DFT results

[DFT (PBEsol)] (100)-oriented RbO surface in Immm, film thickness 12.5 Å: calculated electronic band gap = 1.02 eV
[DFT (PBE)] Pt6GaBi in P4/mmm, Ge substituting for Ga, 1 in 4: energy of substitution = 0.75 eV
[r2SCAN meta-GGA] zinc-blende AlAs in F-43m, (110) surface, 10.0 Å film: E_vac − E_VBM = 5.62 eV [measured: AlAs (F-43m): ionisation energy = 6 eV]
[DFT (PBEsol)] α-cristobalite GeO2 in P41212, (001) surface, 5.4 Å film: E_vac − E_VBM = 8.06 eV
[DFT (PBEsol)] Be3HgS2Se2 in R3m: unit-cell parameter a = 3.651 angstrom, unit-cell parameter c = 37.34 angstrom, D_calc = 5.196 g/cm^3, ⟨dNN⟩ = 2.185 angstrom, shortest interatomic distance = 2.077 angstrom
[DFT-LDA] (100)-oriented WNbO4 surface in Cmmm, film thickness 14.0 Å (remark: doubtful: it includes the strain energy of another functional's geometry): surface energy = 1.82 J m⁻²
[PBEsol+D3] MgCdZn2O4 in Amm2, (010) surface, 11.8 Å film: work function Φ = 5.43 eV
[DFT (PBEsol)] SnSiO4 in Pnc2: enthalpy of formation = -2.13 eV per atom
[DFT (PBEsol)] (11-20)-oriented InMg4Sb surface in R-3m, film thickness 7.1 Å: surface energy = 0.63 J m⁻²
[DFT (PBEsol)] Al3Cu in P-3m1, Ge-for-Al substitution (next to 9 Al and 3 Cu), 1/27 substitution: unit-cell parameter a = 2.804 angstrom, unit-cell parameter c = 8.700 angstrom, mean dopant–neighbour distance over the 12 closest atoms = 2.781 angstrom, per-atom volume change ΔV/V0 = 0.303 %
[r2SCAN+D4] Sb2Se3 in Pnma, ultrathin sheet, 2-layer: conduction band minimum below the vacuum level = 4.18 eV [measured: Sb2Se3 (Pnma): electron affinity = 4.15 eV]
[HSE06@PBE] SnSSe in P3m1: calculated max. energy gap near EF = 0.946 eV, calculated electronic gap between occupied and empty levels = 0.946 eV [measured: SnSSe (alloy, P-3m1): band gap = 1.59 eV (nanostructure, diffuse reflectance)]
[DFT (PBEsol)] Se in P3_121, neutral vacancy, pure-element reservoirs, 27-atom supercell: ΔEf = 1.21 eV
[DFT (PBE)] ScCsBr2Cl in Cmmm, neutral Cs vacancy, +2.25% biaxial (110) strain, 30-atom supercell, elemental reference states (remark: doubtful: it includes the strain energy of another functional's geometry): ΔEf = 0.86 eV
[r2SCAN meta-GGA] AlGa3In2N6 in P3m1, C-for-N substitution (site 6 of 6), 1/24 substitution (remark: doubtful: the moment doesn't fit the electron count, so bands are partly filled on this k-mesh): total magnetization of the cell = 0.625 Bohr magnetons, maximum atom-resolved spin moment = 0.198 Bohr magnetons
[r2SCAN+D3(BJ)] Mo4Se5S3 in Cm, ultrathin sheet, 2-layer (remark: doubtful): E_vac − E_VBM = 5.25 eV
[PBE+D3] (111)-oriented Mg3P2 surface in Pn-3m, film thickness 3.5 Å (remark: doubtful: it includes the strain energy of another functional's geometry): surface energy = 0.80 J m⁻²
[DFT (PBE)] WMoO6 in P4mm, N-for-O substitution (next to 1 W), 1/24 substitution: unit-cell parameter a = 5.329 angstrom, unit-cell parameter c = 4.080 angstrom, average distance from the dopant site to its nearest neighbor = 1.796 angstrom, per-atom volume change ΔV/V0 = -0.081 %
[DFT (PBEsol)] Nb2CN in P3m1, neutral N-on-C antisite, 36-atom cell: average DOS within approximately ±0.4 eV of the Fermi level = 0.599 states/eV per atom
[WC] CrF3 in R-3c: maximum atom-resolved spin moment = 2.717 Bohr magnetons [measured: ordered moment = 3 μB (rhombohedral VF3 type, for Cr, neutron diffraction)]
[DFT (PBE)] (0001)-oriented SnMn3 surface in P6_3/mmc, film thickness 6.5 Å: surface energy = 1.55 J m⁻²
[MS2] stishovite (SiO2) in P42/mnm: calculated smallest valence-to-conduction band gap at the same k-point = 5.650 eV [measured: optical gap = 8.75 eV (single crystal, 290 K, optical absorption threshold)]
[r2SCAN meta-GGA] Si4C3Ge in P-4m2: average DOS within approximately ±0.4 eV of the Fermi level = 0.151 states/eV per atom
[HSEsol] (11-20)-oriented InAlAsBi surface in R3m, film thickness 20.1 Å: conduction band minimum below the vacuum level = 4.23 eV